Simulation summary

formula & symmetry & case & measured & method & calculated smallest direct gap [eV] \\
\hline
In2AlAs2Sb & Imm2 & (010) surface, 8.6 Å film & - & HSE06@PBE & 1.261 \\
ferroelectric lithium tantalate(11-20) surface & R3c, #161 & t$_{film}$ = 10.4 Å & bulk LiTaO3 (R3c): smallest direct gap = 4.9 eV (298 K) & r2SCAN+D3(BJ)-ATM & 4.015 \\
Al$_{5}$P$_{2}$As$_{3}$(11-20) surface & R3m, #160 & t$_{film}$ = 5.9 Å & - & DFT (PBEsol) & 0.273 \\
LaAlH6 & R-3m & (11-20) surface, 16.1 Å film & - & DFT (PBE) & 2.749 \\
gallium nitride(10-10) surface & - & t$_{film}$ = 8.3 Å & bulk GaN (wurtzite, P63mc): band gap = 3.4 eV (at Γ) & HSE06@PBE & 2.834 \\
Ga2AlAs2Sb & Imm2 & (010) surface, 4.1 Å film & - & DFT (PBEsol) & 1.045 \\
WMoS2Se2 & Cm & sheet, 2 layers & WMoS2Se2 (alloy, P63/mmc): optical gap = 1.74 eV (nanostructure, UV-Vis absorbance) & HSE06@PBE & 2.006 \\
ZnMgBr$_{4}$ & P2/m, #10 & - & - & GLLB-SC & 5.365 \\
yttrium orthoaluminate(11-20) surface & R-3c, #167 & t$_{film}$ = 10.6 Å & - & HSEsol & 5.520 \\
Mo$_{2}$SSe$_{3}$ & P2/m, #10 & ultrathin sheet, 1-layer slab & - & vdW-DF-cx & 1.579 \\
InSe & R3m & sheet, 1 layer & bulk InSe (rhombohedral, R3m): smallest direct gap = 1.35 eV & DFT-LDA & 1.674 \\
cuprite copper(I) oxide(111) surface & - & t$_{film}$ = 4.9 Å & bulk Cu2O (Pn-3m): band gap = 2.17 eV (yellow exciton series) & PBE+D3 & 0.812 \\
2H-copper gallium oxide(11-20) surface & P6$_{3}$/mmc, #194 & t$_{film}$ = 5.9 Å & bulk CuGaO2 (Pna21): band gap = 1.47 eV (powder, diffuse reflectance absorption edge) & PBE+D3(BJ) & 0.677 \\
m-zirconium dioxide(010) surface & - & t$_{film}$ = 10.4 Å & bulk ZrO2 (monoclinic, P21/c): smallest direct gap = 5.3 eV (electron energy loss spectroscopy) & HSE06@PBE & 3.474 \\
MoSeS & C2/m & - & - & DFT-LDA & 1.402 \\
hexagonal diamond silicon(11-20) surface & P6$_{3}$/mmc, #194 & 5.7 Å film with H-terminated surfaces & bulk Si (phase not stated): smallest direct gap = 3.4 eV (4.2 K, at the Γ point) & DFT (PBE) & 2.386 \\
TiSiC2 & P3m1 & (11-20) surface, 4.9 Å film & - & HSEsol & 1.282 \\
zinc-blende beryllium sulfide(110) surface & F-43m, #216 & t$_{film}$ = 10.3 Å & - & DFT (PBEsol) & 3.349 \\
SnGeS4 & P2/m & - & - & PBE+D3(BJ) & 1.049 \\
Mg$_{3}$SSe$_{2}$(11-20) surface & P3m1, #156 & t$_{film}$ = 6.2 Å & - & HSE06@PBE & 3.636 \\
AlInAsP(11-20) surface & P3m1, #156 & t$_{film}$ = 4.1 Å & - & HSE06@PBE & 2.864 \\
HfZrO4 & I41/a & (110) surface, 7.1 Å film & - & RPBE & 3.665 \\
SiO2 & C2221 & (110) surface, 12.9 Å film & bulk SiO2 (P42/mnm): optical gap = 8.75 eV (single crystal, 290 K, optical absorption threshold) & PBE+D3(BJ) & 2.348 \\
LuF3 & P-3m1 & (11-20) surface, 3.9 Å film & - & HSE06@PBE & 9.977 \\
GaInN$_{2}$(100) surface & Pmn2$_{1}$, #31 & t$_{film}$ = 10.0 Å & In0.5Ga0.5N (alloy, wurtzite, P63mc): band gap = 1.75 eV (film, 295 K, optical absorption) & HSE06@PBE & 1.839 \\
3R-molybdenum disulphide & R3m, #160 & ultrathin sheet, 3 layers thick & - & PBE+D3(BJ) & 1.625 \\
Pb3S2Se & C2/m & - & - & hybrid DFT (HSE06) & 0.949 \\
GaInSe$_{2}$ & P3m1, #156 & ultrathin sheet, 1-layer slab & - & PBE+D3(BJ) & 1.650 \\
MgPbS2 & Pmmn & (010) surface, 17.1 Å film & - & DFT (r2SCAN) & 2.107 \\
cubic strontium fluoride(111) surface & - & t$_{film}$ = 6.7 Å & - & HSEsol & 8.308 \\
SnGeSb4Te8 & P2/m & sheet, 2 layers & - & HSE06@PBE & 0.594 \\
InGaSeTe & R3m & sheet, 3 layers & - & r2SCAN+D3(BJ) & 0.459 \\